First-principles data

Q: What does PBEsol+D3(BJ) give for a (11-20)-oriented Al2CS surface [R3m, #160] (6.9 Å slab)?
A: The ionization potential is 4.88 eV.

Task: estimate the rSCAN result for a (1 1 0)-oriented Fe2PtCo surface [Pmmm, #47] (6.3 Å slab).
Answer: net moment 2.09 μB per atom

Task: estimate the rev-vdW-DF2 result for a neutral F interstitial in graphite (C) [P63/mmc] (48-atom cell).
Answer: largest shift of a host atom 0.235 Å

Q: What does PBE give for a (0 1 0)-oriented La2CdSi surface [Amm2, #38] (4.5 Å slab)?
A: The density of states within about 0.2 eV of the Fermi level is 1.271 states/eV per atom.

Task: estimate the PBE result for a (11-20)-oriented PbCdTe2 surface [R-3m, #166] (6.7 Å slab).
Answer: ionization potential 4.64 eV

Q: What does PBEsol give for WRuP2 [Pmn21, #31]?
A: The lattice constant a is 3.037 Å, the lattice constant b is 5.799 Å, the lattice constant c is 6.219 Å, the density is 10.52 g/cm³, the mean distance to the nearest neighbour is 2.429 Å and the shortest distance between two atoms is 2.420 Å.

Q: What does PBEsol give for the (11-20) surface of SnHfGe2 [R3m] (17.4 Å film) (remark: doubtful: the cells may differ in a second way, such as a distortion that only some of them made, so their differences needn't come from the stated change)?
A: The density of states within about 0.2 eV of the Fermi level is 0.448 states/eV per atom.

Q: What does PBEsol give for a neutral vacancy on the O sublattice in In2MoO6 [P-31m, #162] (simulation box of 27 atoms)?
A: The mean outward shift of the defect site's first shell of neighbours is -0.254 Å and the largest shift of a host atom is 0.630 Å.

Task: estimate the LDA result for a (1 0 0)-oriented GaAl5As6 surface [C2/m, #12] (6.7 Å slab).
Answer: calculated band gap 0.00 eV

Q: What does PBEsol give for a (0 0 1)-oriented face-centered cubic Ag surface (6.1 Å slab)?
A: The work function is 4.49 eV.
In experiments on it, the work function is 4.64 eV (fcc, single crystal, (001) face).

Task: estimate the LDA result for a Zn dopant on a Ni site in PtNiSi2 [Pmn21, #31] (1 of 8 replaced).
Answer: density of states within about 0.4 eV of the Fermi level 0.312 states/eV per atom

Q: What does PBE give for a (0001)-oriented β-Sn3N4 surface (5.2 Å slab) (remark: doubtful: it includes the strain energy of another functional's geometry)?
A: The surface energy is 1.52 J/m².

Task: estimate the PBEsol result for Ba substituting for La in La2ZnTiO6 [R-3] (1 in 6) (remark: doubtful).
Answer: substitution energy 3.57 eV

Task: estimate the HSE06@PBE result for a (1 0 0)-oriented monoclinic Ga2O3 surface (6.0 Å slab).
Answer: ionization potential 8.34 eV

Q: What does LDA give for TiOBr [Pmmn, #59]?
A: The density of states within about 0.2 eV of the Fermi level is 0.559 states/eV per atom.

Task: estimate the r2SCAN result for an isolated sheet of GeBiAsSe4 (remark: doubtful).
Answer: ionization potential 4.99 eV

Task: estimate the r2SCAN result for IrGe [Pnma, #62].
Answer: lattice constant a 5.573 Å, lattice constant b 3.579 Å, lattice constant c 6.288 Å, density 14.03 g/cm³, mean distance to the nearest neighbour 2.482 Å and shortest distance between two atoms 2.482 Å
Experimentally, it has a = 5.6, b = 3.494, c = 6.287 Å (295 K, powder X-ray diffraction, on the paper's own axes).

Task: estimate the PET-OMat-S (machine-learned potential) result for Cs2SnBr5Cl [I4mm].
Answer: bulk modulus 8 GPa

Task: estimate the PBE result for SnSb [P4/mmm, #123].
Answer: energy of formation 0.03 eV per atom

Q: What does LDA give for CdGeBi2 [P-4m2]?
A: The density of states within about 0.4 eV of the Fermi level is 0.471 states/eV per atom.

Task: estimate the PBEsol result for the (001) surface of tetragonal CsO2 [I4/mmm] (10.7 Å film).
Answer: mean distance to the nearest neighbour 1.855 Å, distance between the film's outermost nuclei 8.404 Å and shortest distance between two atoms 1.340 Å

Q: What does rev-vdW-DF2 give for an isolated sheet of SnBiSbTe4 [R3m, #160] (1-layer)?
A: The electron affinity is 4.52 eV.

Q: What does LDA give for a neutral vacancy on the K sublattice in elpasolite (K2NaAlF6) (simulation box of 40 atoms)?
A: The calculated widest gap near the Fermi level is 7.094 eV and the calculated gap between filled and empty levels is 0.000 eV.

Task: estimate the PBE result for a (1 1 0)-oriented zinc-blende GaAs surface (6.1 Å slab).
Answer: surface energy 0.60 J/m²
When it is measured, the surface energy is 0.73 J/m² (single crystal, (110) face, indentation bend fracture).